DFT results

Calculations on a neutral In-on-P antisite (site 4 of 6) in In7GaP6As2 (space group Pm) (32-atom cell, from the pure elements) with MACE-MPA-0 (machine-learned potential) yield a formation energy of 1.68 eV.
Calculations on Ca$_{2}$Ti$_{2}$SO$_{5}$ (space group Fmm2, No. 42) with BEEF-vdW yield a hole mass (harmonic mean over directions) of 2.994 m_e.
With r2SCAN+SOC, we obtain for the (110) surface plane of Ca$_{3}$Mg$_{4}$La intermetallic (space group P4/mmm, No. 123) (5.5-Å-thick slab) a calculated band gap of 0.00 eV.
Calculations on Sn substituting for In (site 1 of 3) in In3Ga3P2Sb4 (space group Cm) (1 in 9) with HSE06 hybrid DFT yield a density of states within about 0.4 eV of the Fermi level of 0.100 states/eV per atom.
With vdW-DF2, we obtain for N on the O site in CaZrTeO$_{6}$ (space group P312, No. 149) (1-in-18 replacement) (remark: doubtful: it includes the strain energy of another functional's geometry) a substitution energy of 5.00 eV.
Calculations on the (110) surface plane of tin cobalt germanide SnCoGe (space group F$\bar{4}$3m, No. 216) (18.7-Å-thick slab) with optB88-vdW yield a work function of 4.47 eV.
Calculations on Hf on the Ti site in titanium vanadium nitride TiV$_{2}$N (space group P4/nmm, No. 129) (1-in-8 replacement) with HSE06 hybrid DFT yield a substitution energy of 0.39 eV.
With DFT (PBEsol), we obtain for a neutral Mg vacancy (site 1 of 2) in Mg2GeO4 (space group R-3) (42-atom cell, from the pure elements) a formation energy of 9.55 eV.
Calculations on the TlMnAsI$_{6}$ (11$\bar{2}$0) surface (space group P312, No. 149) (7.3-Å-thick slab) with HSE06 hybrid DFT yield a largest spin moment on one atom of 4.465 μB.
With DFT-LDA, we obtain for the (010) surface plane of CoNiCu$_{4}$ intermetallic (space group Cm, No. 8) (6.1-Å-thick slab) a net magnetic moment of 0.32 μB per atom.
With DFT-LDA, we obtain for the (100) surface of Sr2Sc2Bi2S (space group I4/mmm) (9.7 Å film) a work function of 2.41 eV.
With BEEF-vdW, we obtain for HfZrH$_{4}$S$_{4}$ (space group C2/m, No. 12) (remark: doubtful) a mean electron effective mass of 0.70 electron masses.
With PET-OMat-S (machine-learned potential), we obtain for Pt on the Pd site in Ca$_{4}$PdAg intermetallic (space group P4/mcc, No. 124) (1-in-4 replacement) a substitution energy of -0.61 eV.
With DFT (PBEsol), we obtain for the (100) surface plane of yttrium scandium nitride YSc$_{2}$N$_{3}$ (space group P2$_{1}$/m, No. 11) (11.3-Å-thick slab) an ionization potential of 3.15 eV.
Calculations on Ge on the In site in Pd$_{3}$In intermetallic (space group Pm$\bar{3}$m, No. 221) (1-in-8 replacement) with PET-MAD-S 1.6 (machine-learned potential) yield a substitution energy of 0.46 eV.
With PET-MAD-S 1.6+D3(BJ) (machine-learned potential), we obtain for K$_{3}$RbGe$_{2}$I$_{8}$ (space group Amm2, No. 38) a volume of 42.5 Å³ per atom.
With PET-MAD-S 1.6 (machine-learned potential), we obtain for Mg3Au2Zn4 (space group C2/m) a shear modulus (Hill average) of 25.88 GPa, a Young's modulus (Hill average) of 69.42 GPa, a Poisson's ratio (Hill average) of 0.341, a longitudinal speed of sound in a polycrystal of 3.748 km/s, a transverse speed of sound in a polycrystal of 1.841 km/s and an elastic Debye temperature of 236.7 K.
With HSE06 hybrid DFT, we obtain for Mn substituting for Cu in Ba2ThCu2S5 (space group C2/m) (1 in 6) a calculated widest gap near the Fermi level of 1.274 eV, a calculated gap between filled and empty levels of 0.276 eV, a net spin moment of the cell of 4 μB and a largest spin moment on one atom of 4.202 μB. When undoped Ba2ThCu2S5 (C2/m) is measured, the band gap is 1.86 eV (single crystal, single-crystal optical measurement).
Calculations on an isolated sheet of Sn$_{2}$InSbTe$_{5}$ (space group Cmc2$_{1}$, No. 36) (1-layer) with r2SCAN+rVV10 yield a mean electron effective mass of 0.43 electron masses.
Calculations on P on the S site (1-fold site) in BiSbOS$_{2}$ (space group P4/nmm, No. 129) (P doping level: 12.5%) with rVV10 (remark: doubtful) yield a net spin moment of the cell of 0.250 μB and a largest spin moment on one atom of 0.081 μB.
With AM05+U, we obtain for Sc5Si3 (space group P63/mcm) a density of states within about 0.4 eV of the Fermi level of 0.703 states/eV per atom.
Calculations on Ag2AlInSe4 (space group C2) with PET-OMat-S (machine-learned potential) yield an energy of mixing from AgInSe2 and AgAlSe2 in the I-42d structure of 0.869 meV/atom.
With r2SCAN meta-GGA, we obtain for a film, in (101) orientation, of Sr$_{2}$Sb$_{2}$Te (film thickness ~12 Å, plane indexed on the ordered lattice, Nb replacing the outermost Sb atoms) a density of states within about 0.2 eV of the Fermi level of 0.884 states/eV per atom.
Calculations on Sb on the Zr site in reidite (zirconium silicate) (space group I4$_{1}$/a, No. 88) (1-in-4 replacement) with r2SCAN meta-GGA yield a lattice constant a of 4.745 Å, a lattice constant c of 10.64 Å, a mean distance from the doped site to its 8 nearest neighbours of 2.253 Å and a change in volume per atom of 1.294 %.